Calculated properties

Formula & Space group & Theory & Result & expt. \\
\hline
ordered Ba$_2$CdSb$_{0.5}$As$_{1.5}$ & Cm, no. 8 & r2SCAN+rVV10 & m$_e$* 0.21 m_0 & - \\
BaThF$_6$ & Pm$\bar{3}$, no. 200 & r²SCAN & electronic contribution to the dielectric constant 3.07; frequency of the softest optical mode at the Brillouin-zone center -149 1/cm; highest Γ-point phonon frequency including LO–TO splitting 541 1/cm & - \\
RaGe(BO$_3$)$_2$ & R$\bar{3}$, no. 148 & r²SCAN & net spin moment 0.0 μ_B/atom & - \\
perite (PbBiO$_2$Cl) & - & HSE & calculated E$_g$ (direct) 3.17 eV; calculated density 8.08 g/cm³; ΔE vs. competing phases -51 meV atom⁻¹ & optical gap = 2.45 eV (at an unstated temperature, by diffuse reflectance, on a powder), density = 8.16 g/cm³ (perite) \\
CsPbBr$_3$ & P6$_3$/mmc, no. 194 & HSE & calculated band-gap energy 3.0 eV & - \\
antiperovskite Rb3AuO & Pm-3m & r2SCAN+rVV10 & calculated density 4.82 g/cm³; energy of cohesion 2.57 eV/atom & - \\
LaAlH2 & Cmcm & r²SCAN & calculated density 4.78 g/cm³; energy of cohesion 3.60 eV/atom; total density of states (TDOS) at E$_F$ 0.131 per eV per atom & - \\
HgSi$_2$O$_4$ & Imma, no. 74 & GGA-PBE & calculated band-gap energy 3.0 eV & - \\